Formula  Space group  Case  measured  Functional  Remark  Result
ordered In0.25Ga0.75Se  No. 156  neutral indium-on-gallium antisite defect (site 1 of 3), relative to the pure elements, supercell of 32 atoms  -  PBE+D3(BJ)  doubtful  E_form 0.2 eV
yttrium niobate  No. 13  -  YNbO4 (M fergusonite (monoclinic), C2/c): highest zone-centre phonon = 815 cm⁻¹ (powder, Raman-active modes only, Raman spectroscopy)  MACE-MPA-0+D3(BJ) (machine-learned potential)  without LO-TO splitting  ω_max(Γ) 765 cm⁻¹
AlAs3Ga2  No. 44  -  -  GLLB-SC  -  computed electronic band gap 1.4 eV
GeMg2N4Si  No. 7  -  -  GGA-PBE  -  electron band mass 0.30 mₑ
HfWN2  P-6m2  (11-20) surface, 5.9 Å film  -  GGA-PBEsol  -  E_vac − E_F 3.8 eV
MoS2Te2W  No. 156  neutral tungsten-on-molybdenum antisite defect, simulation box of 24 atoms  -  PBE+D3(BJ)  -  computed largest energy gap near the Fermi level 0.439 eV; computed energy gap between occupied and unoccupied states 0.439 eV
spinel cadmium chromium sulfide  -  chromium-site platinum, x_Pt = 25%  undoped CdCr2S4 (Fd-3m): optical gap = 1.57 eV (optical absorption edge at room temperature)  PBE0  doubtful  computed largest energy gap near the Fermi level 1.073 eV; computed energy gap between occupied and unoccupied states 0.000 eV
Cd8Zn4Se3S5Te4  P1  -  -  GGA-PBEsol  -  mean separation ⟨d⟩ between sulfur and its 4 closest neighbors 2.486 Å
galena (lead(II) sulfide)  -  (001)-oriented surface, 14.7 Å thick film  bulk PbS (NaCl type, Fm-3m): band gap = 0.42 eV  HSEsol  -  computed electronic band gap 1.2 eV
half-Heusler AsCdLi(110) surface  -  8.9 Å thick film  -  r²SCAN  doubtful: it includes the strain energy of another functional's geometry  surface energy 0.6 J m⁻²
AlAs2Ga2Sb  No. 44  neutral antimony vacancy, simulation box of 30 atoms  -  GGA-PBE  -  average outward displacement of the defect's nearest neighbors -0.455 Å; max. displacement of host atoms 0.599 Å
YLuO3  R3c  -  -  GGA-PBEsol  doubtful: it includes the strain energy of another functional's geometry  formation enthalpy -3.6 eV per atom
Nb3S4(0001) surface  No. 176  5.0 Å thick film  -  GGA-PBEsol  -  mean density of states in a window of roughly ±0.2 eV centred on E_F 0.409 states/eV per atom
GdInN2  No. 166  -  -  PET-OMat-S (machine-learned potential)  -  second-order elastic constant C44 55.28 GPa; ν_VRH 0.301; speed of sound (longitudinal, polycrystalline) 5.059 km/s; transverse acoustic velocity v_T in polycrystalline form 2.699 km/s; θ_D from the mean sound velocity 370.2 K
ordered Hf0.5Ti0.5N  No. 123  -  -  GGA-PBEsol  -  mean density of states in a window of roughly ±0.2 eV centred on E_F 0.392 states/eV per atom; average Fermi velocity 7.679 10⁵ m/s
Cd8SSeTe6  No. 25  -  -  GGA-PBE  -  unit cell dimension a 4.585 Å; b lattice parameter 18.37 Å; c 6.458 Å
L10 NiPd  No. 123  -  -  LDA (VWN)  -  net magnetic moment μ 0.5 μB per atom
B2Fe3Ni  No. 42  -  -  PET-OMat-S (machine-learned potential)  -  bulk elastic modulus 221 GPa
ordered Sn0.5Ge0.5S2  No. 88  two-dimensional (2D) nanosheet, thickness of 3 layers  -  LDA  -  electron band mass 0.21 mₑ
titanium monosilicide(010) surface  No. 65  22.7 Å thick film  -  PW91  -  mean density of states in a window of roughly ±0.2 eV centred on E_F 0.607 states/eV per atom
ordered Hf0.5Zr0.5C(010) surface  No. 59  4.6 Å thick film  -  GGA-PBE  doubtful  E_vac − E_F 3.1 eV
O5TiW(100) surface  No. 31  7.6 Å thick film  -  MACE-MPA-0 (machine-learned potential)  -  surface energy 0.5 J m⁻²
Co3Fe2Ni3Pd  No. 157  -  -  EAM (force field)  -  average volume per atom 12 A^3/atom
TiRuO4  P-421m  (100) surface, 9.3 Å film  -  LDA  -  E_vac − E_F 6.5 eV
ordered Ge1.5Si1.5N4  No. 174  germanium-site gallium, substituted fraction x = 1/6  -  GGA-PBEsol  doubtful: the moment doesn't fit the electron count, so bands are partly filled on this k-mesh  net spin magnetisation per cell 0.536 μ_B; max. atomic spin moment m_s 0.132 μ_B
Cd2Co3Cu3N2  No. 115  -  -  LDA  -  mean density of states in a window of roughly ±0.4 eV centred on E_F 0.669 states/eV per atom; spin polarization near E_F -35.96 %; max. atomic spin moment m_s 0.905 μ_B
In2La3Sc(10-10) surface  No. 164  9.6 Å thick film  -  PET-MAD-S 1.6 (machine-learned potential)  -  surface energy 1.0 J m⁻²
rock-salt ScN  Fm-3m  W substituting for Sc, 1 in 16  -  MACE-MPA-0 (machine-learned potential)  -  energy of substitution 2.5 eV
scandia(0001) surface  No. 167  9.4 Å thick film  -  GGA-PBEsol  -  surface energy 1.3 J m⁻²
palladium monosilicide(001) surface  No. 198  9.8 Å thick film  -  optB88-vdW  -  mean density of states in a window of roughly ±0.2 eV centred on E_F 0.379 states/eV per atom
ordered Hf0.5Ti0.5O2(010) surface  No. 7  5.0 Å thick film  -  GGA-PBEsol  doubtful: it includes the strain energy of another functional's geometry  surface energy 1.0 J m⁻²
ordered In0.5Al0.5Sb  No. 115  neutral antimony-on-aluminum antisite defect, relative to the pure elements, supercell of 32 atoms  -  LDA  doubtful: it includes the strain energy of another functional's geometry  E_form 1.6 eV